Computed values

PBE run on Be2B, slab cut parallel to the (111) plane, approximately 11 Å thick, with Mn on the outermost Be sites finished: magnetic moment = 0.5 μB/atom
PBEsol run on (11-20)-oriented ordered Ge0.5Si0.5C surface [R3m, rhombohedral], 9.5 Å slab finished: mean distance to the nearest neighbour = 1.711 Å, distance between the film's outermost nuclei = 8.320 Å, shortest distance between two atoms = 1.343 Å
PET-MAD-S 1.6 (machine-learned potential) run on (11-20)-oriented AlB2-type MoB2 surface, 13.6 Å slab finished: surface energy = 2.0 J/m2
LDA run on WMoS2Te2 [P3m1, trigonal], neutral W_{S} (next to 3 Mo), 24-site supercell, all Δμ = 0 relative to the elemental phases (remark: doubtful: it includes the strain energy of another functional's geometry) finished: formation energy = 6.1 eV
PET-OMat-S+D3(BJ) (machine-learned potential) run on ordered WS1.2Se0.8 [Cm, monoclinic], neutral V_{S} (site 5 of 6), 30-site supercell, all Δμ = 0 relative to the elemental phases finished: formation energy = 3.7 eV
r2SCAN run on CoFe2O4 [Fd-3m, cubic] finished: magnetic moment = 1.4 μB/atom [observed: saturation moment per atom = 0.543 μB]
r²SCAN+rVV10 run on Ga2AlN3 [P3m1, trigonal] finished: computed band gap = 2.5 eV [observed: Ga2AlN3 (alloy, P63mc): band gap = 4.09 eV (film, photoluminescence peak)]
r²SCAN+D3(BJ) run on (0001)-oriented hcp Ag surface [P63/mmc, hexagonal], 9.5 Å slab (remark: doubtful: it includes the strain energy of another functional's geometry) finished: surface energy = 1.3 J/m2 [observed: Ag (Fm-3m): mean surface energy = 1.14 J/m² (crystal-vapour)]